When lanthanum lutetium oxide (LaLuO3) (P3m1) is calculated with MACE-MPA-0 (machine-learned potential), the V/N is 14.7 Å^3/atom.

When ThCr2Si2-type LaPd2As2 (biaxial ε_∥ = +1.5%, (001) plane) is calculated with DFT (PBEsol), the V/N is 19.2 Å^3/atom.

When Cs4BiTaCl12 (R-3m) (biaxial ε_∥ = +0.5%, (0001) plane) is calculated with PBE0@PBE, the calculated band gap E_g is 3.07 eV.

When YGa2N3 (P-3m1) is calculated with DFT (PBE), the K_0 is 175 GPa.

We ran DFT (PBE) on Ta5N6 (P63/mcm) (+1.6% [11-20] uniaxial strain) (remark: doubtful) and found that its average DOS within approximately ±0.4 eV of the Fermi level is 0.282 states/eV per atom.

When Cs2HfPCl (P-6m2) is calculated with revTPSS (remark: doubtful: it includes the strain energy of another functional's geometry), the ΔE_f is -0.70 eV atom⁻¹.

When titanium monotelluride (TiTe) (F-43m) is calculated with DFT (PBE), the magnetization M is 1.00 μB/atom.

When CoMn (P-6m2) is calculated with DFT (PBE) (remark: doubtful), the average DOS within approximately ±0.2 eV of the Fermi level is 1.378 states/eV per atom and the average v_F is 3.041 10⁵ m/s.

When HfPb5C3Ge3 (P3m1) (2 GPa) is calculated with r²SCAN+rVV10, the average DOS within approximately ±0.4 eV of the Fermi level is 0.425 states/eV per atom.

Measurements on SiO2 (amorphous) find an electron mass of 0.5 m_e (film, tunnelling effective mass, thermally grown thin oxide, Fowler-Nordheim tunnelling). We ran DFT (PBEsol) on silica (SiO2) (P1) and found that its electron effective mass is 0.58 m₀.

In experiments on unstrained CuGaO2 (Pna21), the band gap is 1.47 eV (powder, diffuse reflectance absorption edge). When 2H-CuGaO2 (P63/mmc) (+3% biaxial strain in the (0001) plane, other dimensions held) is calculated with DFT (PBEsol), the calculated minimum direct band gap is 1.376 eV.

Experimentally, NaI (Fm-3m) has a band gap of 5.9 eV (at an uncertain temperature). We ran HSE06@PBE on B1 sodium iodide and found that its calculated band gap E_g is 4.64 eV.

When Ba2IrO4 (I4/mmm) (+3% [100] uniaxial strain) is calculated with MACE-MPA-0 (machine-learned potential), the wavenumber of the lowest-lying optical phonon at the Brillouin zone centre (negative if imaginary) is 63.90 cm⁻¹.

When Sr2PbTiO6 (P4mm) is calculated with PBE+rVV10L, the V/N is 14.7 Å^3/atom.

When RhCoAl2 (P4/mmm) (-0.75% [100] uniaxial strain) is calculated with RPBE, the V/N is 12.8 Å^3/atom.

We ran PET-OMat-S (machine-learned potential) on Nb2AlC MAX phase (P63/mmc) and found that its V/N is 14.8 Å^3/atom.

When NbMo3Se8 (Pmm2) (biaxial ε_∥ = -2.25%, (001) plane) is calculated with r²SCAN+D3(BJ), the V/N is 20.0 Å^3/atom.

When Ba2PbSnO6 (P4/mmm) is calculated with DFT (PBE) (remark: doubtful: it includes the strain energy of another functional's geometry), the ΔE_f is -1.85 eV atom⁻¹.

We ran SevenNet-0 (machine-learned potential) on Mg5HgO6 (C2/m) and found that its G_H is 57.21 GPa, its Young's modulus (Voigt–Reuss–Hill average) is 152.2 GPa, its ν_H is 0.331, its v_L (polycrystal) is 6.442 km s⁻¹, its shear sound speed (polycrystalline) is 3.241 km s⁻¹ and its Θ_D (elastic) is 492.2 K.

We ran r²SCAN+rVV10 on iron(II) sulfide (FeS) (P4/nmm) (+1.6% biaxial (001) strain at constant perpendicular cell length) and found that its average DOS within approximately ±0.2 eV of the Fermi level is 0.473 states/eV per atom and its average v_F is 3.358 10⁵ m/s.

When Si5Ge7N16 (P1) is calculated with DFT (PBE), the electron effective mass is 0.35 m₀.

Measurements on Mo (Im-3m) find a volume of 15.57 Å³/atom (diffraction). When molybdenum (Mo) (Im-3m) is calculated with WC, the V/N is 15.4 Å^3/atom.

When MoNbN2 (I41/amd) is calculated with MACE-MPA-0 (machine-learned potential) (remark: without LO-TO splitting), the highest Γ-point phonon frequency is 404 cm⁻¹.

We ran revTPSS on W4S3Se5 (P3m1) and found that its electron effective mass is 0.42 m₀.